First-principles data

Ni3Sb (Pm-3m, no. 221)
functional: a learned potential, on a structure that the potential relaxed and DFT didn't
equilibrium volume V_0 from ML force field relaxation only (no DFT relaxation): 12.57 Å³ per atom
formation energy from a machine-learning potential on its own relaxed structure without DFT relaxation: -0.225 eV/atom
ΔE_MLIP vs. competing phases (MLIP-relaxed, not DFT-relaxed): 12 meV per atom
measured: Ni3Sb (Pmmn): volume = 13.02 Å³/atom (diffraction); Ni3Sb (δ, Pmmn): formation enthalpy = -75.3 kJ/mol

SrGaSbO (R3m)
functional: r2SCAN with spin-orbit coupling
spin splitting at the top of the valence band with the r2SCAN meta-GGA: 0.000 meV
linear spin-splitting coefficient at the valence band maximum (r2SCAN): 0.00 eV Å
r2SCAN Rashba fraction of the VBM spin texture: 0.00 %
r²SCAN spin-splitting energy ΔE at the CBM: 11 meV
linear spin-splitting coefficient at the conduction band minimum (r2SCAN): 0.52 eV Å

BaPt (P63/mmc)
functional: r2SCAN+rVV10
shear modulus G: 20 GPa
Young's modulus E: 53 GPa

RbLa3Hf4Sb2Te2O24 (P1)
functional: DFT (r2SCAN)
E_form: -2.73 eV/atom

ErMo15C8 (P1, no. 1), Er in dilute solid solution
functional: DFT (r2SCAN)
dissolution energy of the dopant: -0.03 eV
dopant solution energy at the solubility limit: 1.19 eV
volume change per dopant atom: 7.5 Å3

Cs2B3C15 (P63/mmc, no. 194)
functional: DFT (r2SCAN)
density: 2.59 g/cc
formation energy ΔE_cp relative to the most competing phases: 73 meV per atom
energy of cohesion: 6.77 eV/atom
D(E_F): 0.10 per eV per atom

MnGa3Nb11WO36 (P1, no. 1)
functional: r2SCANh
remark: the magnetic order is undecided
magnetic moment: 0.10 μB per atom

CuBSe2 (C222, no. 21)
functional: r2SCAN+rVV10
magnetic moment: 0.00 μB per atom